First-principles data

According to rVV10, CaHfCu4Al2 (P-6m2) has a volume of 17 Å³ per atom. According to optB86b-vdW, TaRh$_{2}$Cu (Fm$\bar{3}$m) has a volume of 14 Å³ per atom. According to PBEsol, Ba$_{3}$Mg$_{2}$As$_{4}$ (C2/m) has a volume of 29 Å³ per atom. At the PBEsol level, tetragonal YC2 (I4/mmm) shows a volume of 13 Å³ per atom. As measured, it has a volume of 13.95 Å³/atom (diffraction). At the rigid-ion Morse (force field) level, CaSn2O5 (C2/c) shows a volume of 14 Å³ per atom. At the PET-OMAD-S (machine-learned potential) level, BaPb2N2 (P-3m1) shows a volume of 22 Å³ per atom. According to r2SCAN, Mg$_{4}$Rh$_{4}$PbSi$_{3}$ (I4mm) has a volume of 17 Å³ per atom. According to HSE06+D3(BJ), CdI2-type HfTe$_{2}$ (at 1 GPa) has a volume of 27 Å³ per atom. At the revPBE0 level, stannite Cu$_{2}$CdSnS$_{4}$ shows a volume of 22 Å³ per atom. According to r2SCAN, NaLiScMnSe4 (P2/m) has a volume of 21 Å³ per atom. At the LDA level, Zn4SSeTe2 (Cm, No. 8) shows a volume of 23 Å³ per atom. At the r2SCAN level, ZrTiNb$_{2}$N$_{4}$ (Pmm2) shows a volume of 11 Å³ per atom.